Simulation summary

HSE06@PBE predicts that tungsten molybdenum sulfide (WMo3S8) (space group P-6m2, No. 187) has a calculated direct band gap of 2.227 eV.
GW (G0W0@LDA) gives lithium arsenide (space group Fm-3m, No. 225) a calculated direct band gap of 3.160 eV.
DFT (PBEsol) gives anatase titanium dioxide (pressure: 9 GPa) a calculated direct band gap of 2.439 eV. In experiments on TiO2 (anatase, I41/amd) at ambient pressure, the smallest direct gap is 3.5 eV.
HSE06@PBE predicts that Sn2OH2 (space group C2/m) has a calculated direct band gap of 0.787 eV.
PBEsol+SOC predicts that tungsten molybdenum sulfide (WMoS4) (space group P-6m2, No. 187) (-2.4% equibiaxial strain in (0001)) has a calculated direct band gap of 1.642 eV. Experimentally, unstrained WMoS4 (alloy, P63/mmc) has a smallest direct gap of 1.85 eV (photoluminescence).
HSE06@PBE predicts that AlBNP (space group P-6m2, No. 187) (-0.8% equibiaxial strain in (0001)) has a calculated direct band gap of 1.512 eV.
hybrid DFT (HSE06) gives BaTiO3 (space group Pm-3m) (on the lattice of SrTiO3) a calculated direct band gap of 3.221 eV. As measured, unstrained BaTiO3 (Pm-3m) has a band gap of 3.41 eV (thermal gap from high-temperature equilibrium conductivity (above 600 C), conductivity minimum vs PO2).
GW (G0W0@PBEsol) gives cadmium zinc sulfide (CdZnS2) (space group P3m1, No. 156) a calculated direct band gap of 2.372 eV.
TPSS gives Sr2AlVO6 (space group Fm-3m) a calculated direct band gap of 1.421 eV.
PBE+D2 predicts that molybdenum trioxide-II (+0.5% uniaxial strain parallel to [010]) has a calculated direct band gap of 2.602 eV. Measurements on MoO3 (orthorhombic alpha-MoO3, Pnma) find a smallest direct gap of 3.2 eV (nanostructure, diffuse reflectance spectroscopy).
HSE06@PBE predicts that yttrium aluminum oxide (Y3AlO6) (space group Cm, No. 8) (+2.4% equibiaxial strain in (001)) has a calculated direct band gap of 5.453 eV.
r2SCAN+rVV10 predicts that WMo3S4Se4 (space group P3m1, No. 156) has a calculated direct band gap of 1.012 eV.
GW (G0W0@PBE) predicts that gallium nitride (space group P-6m2, No. 187) has a calculated direct band gap of 2.734 eV. As measured, GaN (P63mc) has a band gap of 3.42 eV (direct).
hybrid DFT (HSE06) predicts that SrPbSnTiO6 (space group I-4, No. 82) (ε_biax = +1.5% in the (100) plane, all other strains zero) has a calculated direct band gap of 4.269 eV.
DFT (PBE) predicts that hafnium titanium oxide (Hf2TiO6) (space group P-3m1, No. 164) has a calculated direct band gap of 1.940 eV.
DFT (r2SCAN) predicts that gallium selenide (space group I4/mcm, No. 140) has a calculated direct band gap of 0.281 eV. As measured, GaSe (phase not stated) has a smallest direct gap of 2.11 eV (77 K, at zone centre, electroreflectance).
GW (G0W0@PBE) gives fluorite calcium fluoride (+1.5% strain along [110], no Poisson relaxation) a calculated direct band gap of 10.71 eV. Experimentally, unstrained CaF2 (Fm-3m) has a smallest direct gap of 12.1 eV (far-UV reflectance).
HSE06@PBE predicts that boron subphosphide (space group R-3m, No. 166) has a calculated direct band gap of 3.478 eV.
PBE0 gives copper lead oxide (Cu2PbO2) (space group C2/c, No. 15) a calculated direct band gap of 2.502 eV. Experiment gives Cu2PbO2 (C2/c) a band gap of 1.7 eV (powder, optical measurement).
revTPSS predicts that Ge7Si (space group P3m1, No. 156) (remark: doubtful: the gap is so narrow that the bands may be crossed or inverted) has a calculated direct band gap of 0.100 eV.
DFT (PBE) predicts that magnesium cadmium zinc oxide (Mg2CdZnO4) (space group P3m1, No. 156) (ε_biax = +3.6% in the (11-20) plane, all other strains zero) has a calculated direct band gap of 0.719 eV.
PBEsol+U predicts that cadmium zinc oxide (CdZnO2) (space group P3m1, No. 156) (ε_biax = +1.5% in the (10-10) plane, all other strains zero) (remark: doubtful: the gap is so narrow that the bands may be crossed or inverted) has a calculated direct band gap of 0.045 eV.
DFT (r2SCAN) gives KInP2S7 (space group C2, No. 5) (-2.25% equibiaxial strain in (001)) a calculated direct band gap of 2.435 eV.
GFN1-xTB (tight binding) gives zirconium titanium oxide (ZrTi3O8) (space group C222, No. 21) (+0.8% equibiaxial strain in (010)) a calculated direct band gap of 1.724 eV.
TASK gives aluminum gallium nitride (AlGa2N3) (space group Cc, No. 9) (-1.5% strain along [100], no Poisson relaxation) a calculated direct band gap of 3.826 eV. When AlGa2N3 (alloy, P63mc) is measured, the band gap is 4.09 eV (film, photoluminescence peak).
DFT (PBEsol) gives MgZn2O3 (space group P-3m1) a calculated direct band gap of 1.833 eV. Experiment gives MgZn2O3 (alloy, P63mc) a band gap of 3.99 eV (film, optical transmission).
HSE06@PBE predicts that SnGe2Si3N8 (space group C2, No. 5) (+1% equibiaxial strain in (001)) has a calculated direct band gap of 3.856 eV.
HSE06@PBE predicts that potassium tantalum niobium oxide (K2TaNbO6) (space group Fm-3m, No. 225) has a calculated direct band gap of 3.668 eV.
BLYP predicts that cubic lead hafnate has a calculated direct band gap of 2.579 eV. In experiments on PbHfO3 (perovskite, Pbam), the band gap is 3.4 eV (optical measurement).
hybrid DFT (HSE06) predicts that Ti2CO6 (space group C222) has a calculated direct band gap of 4.656 eV.
PBEsol0 predicts that BiSbS3 (space group P21/m) has a calculated direct band gap of 1.525 eV.
DFT (PBE) gives parascandolaite (potassium magnesium fluoride) a calculated direct band gap of 7.623 eV.